Calculated properties

At the GGA-PBEsol level, D022 VPt₃ (space group I4/mmm, No. 139) shows a mean atomic volume of 14 Å^3/atom. When it is measured, the volume is 14.58 Å³/atom (diffraction). According to WC, rock-salt SnTe ((001) in-plane biaxial strain of -1%) has a mean atomic volume of 31 Å^3/atom. Experiment gives unstrained SnTe (Fm-3m) a volume of 31.45 Å³/atom (diffraction). According to PET-MAD-S 1.6 (machine-learned potential), TaNbO₅ (space group Pmc2₁, No. 26) has a mean atomic volume of 18 Å^3/atom. At the GGA-PBE level, Fe₂Co₃Ag₃ (space group P4mm, No. 99) shows a mean atomic volume of 14 Å^3/atom. According to SevenNet-l3i5 (machine-learned potential), β-CuCl has a mean atomic volume of 20 Å^3/atom. When it is measured, the volume is 21.25 Å³/atom (diffraction). At the GGA-PBEsol level, NdFeCoGe2 (space group I-4m2) shows a mean atomic volume of 16 Å^3/atom. At the GGA-PBEsol level, Sr₂Hg₄CdIn (space group R3̄m, No. 166) (ε_[11̄00] = +1.6%, uniaxial) shows a mean atomic volume of 25 Å^3/atom. At the GGA-PBE level, CoCuAl₂ (space group P4/mmm, No. 123) (at 8 GPa) shows a mean atomic volume of 12 Å^3/atom. At the MACE-MPA-0 (machine-learned potential) level, Ti₃Co₃GeSi₂ (space group P6̄2m, No. 189) ((0001) in-plane biaxial strain of -0.8%) shows a mean atomic volume of 13 Å^3/atom. According to r2SCAN meta-GGA, LiNbS₃ (space group R3c, No. 161) has a mean atomic volume of 20 Å^3/atom. At the EAM (force field) level, Au₂Cu (space group P3̄m1, No. 164) ((0001) in-plane biaxial strain of +0.75%) shows a mean atomic volume of 15 Å^3/atom. According to SCAN, ordered Mg₂Sn₀.₅Si₀.₅O₄ (space group F4̄3m, No. 216) has a mean atomic volume of 10 Å^3/atom. According to PET-OMat-S (machine-learned potential), zinc-blende MgS has a mean atomic volume of 23 Å^3/atom. In the lab, MgS (Fm-3m) shows a volume of 17.61 Å³/atom (diffraction). At the LAK level, In3GaN4 (space group P3m1) shows a mean atomic volume of 15 Å^3/atom. According to MACE-MPA-0 (machine-learned potential), NaCrO₂ (space group C2/m, No. 12) (ε_[001] = -1.5%, uniaxial) has a mean atomic volume of 11 Å^3/atom. At the GGA-PBE level, L10 IrMn (space group P4/mmm) (+2.4% biaxial strain in the (110) plane) shows a mean atomic volume of 14 Å^3/atom. In experiments on unstrained IrMn (P4/mmm), the volume is 13.53 Å³/atom (diffraction).